Computed values

Mg3ZnSi4N8 (C2) by PBEsol (remark: doubtful: it relaxed to a cell whose proportions differ from the given one's by over 8%) -> ΔHf -1.20 eV atom⁻¹
In₃Ga₃N₃PAs₂ (P1) by r2SCAN -> ΔHf -0.05 eV atom⁻¹
KRhSeS (C2/m) by r2SCAN -> ΔHf -0.90 eV atom⁻¹
Sr5Sb4O15 (P-3m1) by GAM (remark: doubtful: it includes the strain energy of another functional's geometry) -> ΔHf -1.84 eV atom⁻¹
V5Au (Cmmm) by MACE-MPA-0 (machine-learned potential) -> ΔHf -0.01 eV atom⁻¹
Sc₈As₄S₃ (C2/m) by r2SCAN -> ΔHf -1.72 eV atom⁻¹
Ir₅Cu₂ (Immm) by HSE06 (remark: doubtful: it includes the strain energy of another functional's geometry) -> ΔHf 0.13 eV atom⁻¹
InAlPSb (P3m1) by PET-MAD-S 1.6 (machine-learned potential) -> ΔHf -0.33 eV atom⁻¹
Sc₄HfN₄ (I4/m) by PET-OMat-S (machine-learned potential) -> ΔHf -1.75 eV atom⁻¹
Pt₇ZnSi₂ (I4/mmm) by HSE06 (remark: doubtful: it includes the strain energy of another functional's geometry) -> ΔHf -0.73 eV atom⁻¹
SrMgZn2 (R-3m) by PBEsol -> ΔHf -0.13 eV atom⁻¹
Sc4As3Te (P63/mmc) by PBEsol -> ΔHf -1.42 eV atom⁻¹
indium sulphide (P2₁/m) by r2SCAN (remark: doubtful: it includes the strain energy of another functional's geometry) -> ΔHf -0.75 eV atom⁻¹ [observed: In2S3 (I41/amd): formation enthalpy = -360 kJ/mol (298 K, thermochemical tables)]
Ti2Si (P63/mmc) by PET-OMAD-S+D3(BJ) (machine-learned potential) -> ΔHf -0.76 eV atom⁻¹
Ta₃Al₂C (P4₁32) by r2SCAN -> ΔHf -0.54 eV atom⁻¹
Sr₄Cu₂Al₃ (C2/m) by PET-MAD-S 1.6 (machine-learned potential) -> ΔHf -0.18 eV atom⁻¹
pseudowollastonite-type strontium metasilicate by MACE-MPA-0+D3(BJ) (machine-learned potential) -> ΔHf -3.26 eV atom⁻¹ [observed: formation enthalpy = -1601 kJ/mol (298 K)]
Ga2PAs (Pmc21) by BEEF-vdW -> ΔHf -0.37 eV atom⁻¹
BaCu₂P₂ (P4/nmm) by MACE-MPA-0 (machine-learned potential) -> ΔHf -0.49 eV atom⁻¹
Mo3Al2C (P4132) by r2SCAN -> ΔHf -0.22 eV atom⁻¹
Ca₃SiO₄Br₂ (P-1) by rVV10 (remark: doubtful: it includes the strain energy of another functional's geometry) -> ΔHf -2.97 eV atom⁻¹
ScAgZn2 (Fm-3m) by PBEsol -> ΔHf -0.31 eV atom⁻¹
Sc₄Zr₅ (I4/mmm) by PBEsol -> ΔHf 0.01 eV atom⁻¹
Zr3Rh2PdAl3 (P-62m) by rev-vdW-DF2 (remark: doubtful: it includes the strain energy of another functional's geometry) -> ΔHf -0.86 eV atom⁻¹